DFT results

| formula | space group | case | lab value | functional | remark | result |
|---|---|---|---|---|---|---|
| rock-salt cadmium telluride | Fm-3m, cubic | (001) plane strained biaxially by +1% | - | PBEsol | doubtful | total DOS at the Fermi energy 0.494 states/eV per atom |
| Ge2BiGaTe5 | P3m1, trigonal | under 3 GPa | - | r2SCAN+rVV10 | - | total DOS at the Fermi energy 0.148 states/eV per atom |
| tantalum niobium silicide (Ta2NbSi6) | C222, orthorhombic | - | - | PBE | - | total DOS at the Fermi energy 0.358 states/eV per atom |
| vanadium tungsten oxide (VWO5) | I4mm, tetragonal | - | - | PBEsol | - | total DOS at the Fermi energy 0.316 states/eV per atom |
| L12 FeNi3 | Pm-3m | +1% uniaxial strain along [001] | unstrained FeNi3 (Pm-3m): ordered moment 2.75 μB (for Fe, neutron diffraction) | r2SCAN | - | total DOS at the Fermi energy 0.623 states/eV per atom; spin polarisation of the electronic states near the Fermi level -58.66 %; largest single-site spin moment (m_max) 3.188 Bohr magnetons; energy relative to the unstrained structure 0.531 meV atom⁻¹; stress along the uniaxial loading direction (positive for tension) 1.709 GPa |
| RuWO5 | Amm2 | - | - | WC | - | total DOS at the Fermi energy 0.241 states/eV per atom |
| CuSbS2 | C2/m | - | - | r2SCAN | - | total DOS at the Fermi energy 0.097 states/eV per atom |
| CuPbAlAs2 | Pmmm | - | - | LDA | doubtful | total DOS at the Fermi energy 0.296 states/eV per atom |
| Ti2CN | P4/mmm, tetragonal | uniaxial strain ε = +1% along [100] | - | PBEsol | - | total DOS at the Fermi energy 0.311 states/eV per atom; mean Fermi speed 6.080 10⁵ m/s; energy relative to the unstrained structure 1.420 meV atom⁻¹; stress along the uniaxial loading direction (positive for tension) 4.838 GPa |
| ordered Hf0.5Zr0.5Se2 | R-3m, rhombohedral | - | - | PBEsol | - | total DOS at the Fermi energy 0.345 states/eV per atom |
| palladium platinum germanide (PdPtGe2) | P4mm, tetragonal | - | - | r2SCAN | - | total DOS at the Fermi energy 0.149 states/eV per atom |
| intermetallic AuAg2 | P-3m1, trigonal | - | - | rSCAN | - | total DOS at the Fermi energy 0.257 states/eV per atom; mean Fermi speed 13.75 10⁵ m/s |
| V3S4Se2 | P-3m1, trigonal | at the lattice parameters of Sn3S4Se2 | - | rVV10 | - | total DOS at the Fermi energy 1.362 states/eV per atom; spin polarisation of the electronic states near the Fermi level 92.87 %; largest single-site spin moment (m_max) 1.326 Bohr magnetons |
| WVS2Se2 | P3m1, trigonal | at the lattice parameters of WMoS2Se2 | - | PBE+D3(BJ) | - | total DOS at the Fermi energy 0.233 states/eV per atom; spin polarisation of the electronic states near the Fermi level -57.63 %; largest single-site spin moment (m_max) 0.669 Bohr magnetons |
| ZnSiPAs | R3m | - | - | PBEsol+D3(BJ) | - | total DOS at the Fermi energy 0.278 states/eV per atom; mean Fermi speed 4.513 10⁵ m/s |
| Zr2HfCN2 | I4/mmm, tetragonal | - | - | PBE | - | total DOS at the Fermi energy 0.267 states/eV per atom |
| RuRh | P2/m | +0.75% biaxial strain in the (010) plane | - | rev-vdW-DF2 | - | total DOS at the Fermi energy 1.120 states/eV per atom |
| Si2GeC | P63mc | +4.5% biaxial strain in the (0001) plane | - | GFN1-xTB (tight binding) | - | total DOS at the Fermi energy 0.047 states/eV per atom; energy relative to the unstrained structure 42.13 meV atom⁻¹; mean in-plane stress σ_∥ (positive = tensile) 8.305 GPa |
| copper zinc indium antimonide (CuZnInSb2) | Pmmm, orthorhombic | under 1.5 GPa | - | LDA | doubtful | total DOS at the Fermi energy 0.439 states/eV per atom |
| intermetallic Mo2Co3Pd3 | Pmmm, orthorhombic | at the lattice parameters of Mo2Co3Ni3 | - | PBEsol | - | total DOS at the Fermi energy 1.261 states/eV per atom |
| gamma-TiCu | - | - | - | WC | - | total DOS at the Fermi energy 0.620 states/eV per atom; mean Fermi speed 3.912 10⁵ m/s |
| SnSiGe2 | P3m1 | +3% biaxial strain in the (0001) plane, other dimensions held | - | PBE | - | total DOS at the Fermi energy 0.074 states/eV per atom; energy relative to the unstrained structure 19.22 meV atom⁻¹; mean in-plane stress σ_∥ (positive = tensile) 3.683 GPa |
| strontium europium titanium oxide (SrEuTi2O6) | Fm-3m, cubic | under 9 GPa | - | PBEsol | - | total DOS at the Fermi energy 0.406 states/eV per atom; spin polarisation of the electronic states near the Fermi level 64.29 %; largest single-site spin moment (m_max) 6.459 Bohr magnetons |
| molybdenum rhenium sulfide (MoReS4) | P-6m2, hexagonal | - | - | LDA | - | total DOS at the Fermi energy 0.547 states/eV per atom |
| TaGeSi | I4mm, tetragonal | uniaxial strain ε = -2% along [110] | - | PBE | - | total DOS at the Fermi energy 0.281 states/eV per atom; mean Fermi speed 7.644 10⁵ m/s; energy relative to the unstrained structure 7.382 meV atom⁻¹; stress along the uniaxial loading direction (positive for tension) -7.538 GPa |
| ZnSiPSb | R3m, rhombohedral | at the lattice parameters of ZnSiPBi | - | PBE | - | total DOS at the Fermi energy 0.518 states/eV per atom; mean Fermi speed 4.398 10⁵ m/s |
| PdPtGeSi | Pm | at 7.5 GPa | - | PBEsol | - | total DOS at the Fermi energy 0.247 states/eV per atom |
| intermetallic TiMoAl6 | P4/mmm, tetragonal | - | - | PBEsol | - | total DOS at the Fermi energy 0.345 states/eV per atom |
| antimony tetroxide (SbO2) | Fm-3m, cubic | at the lattice parameters of BiO2 | - | PBEsol | - | total DOS at the Fermi energy 0.584 states/eV per atom; mean Fermi speed 3.311 10⁵ m/s; shear modulus (VRH average) 35.62 GPa; Hill-averaged Young's modulus 95.63 GPa; elastic constant C11 233.8 GPa; elastic constant C12 34.62 GPa |
| HgGeN2 | P-6m2, hexagonal | at the lattice parameters of HgSiN2 | - | LDA | doubtful | total DOS at the Fermi energy 0.430 states/eV per atom |
| intermetallic Pd5AgSn2 | Pmm2, orthorhombic | under 2.5 GPa | - | LDA | - | total DOS at the Fermi energy 0.404 states/eV per atom |
| NiSi2 | Fm-3m | +3% biaxial strain in the (111) plane, other dimensions held | - | vdW-DF-C09 | - | total DOS at the Fermi energy 0.317 states/eV per atom; mean Fermi speed 6.950 10⁵ m/s; energy relative to the unstrained structure 23.44 meV atom⁻¹; mean in-plane stress σ_∥ (positive = tensile) 8.740 GPa |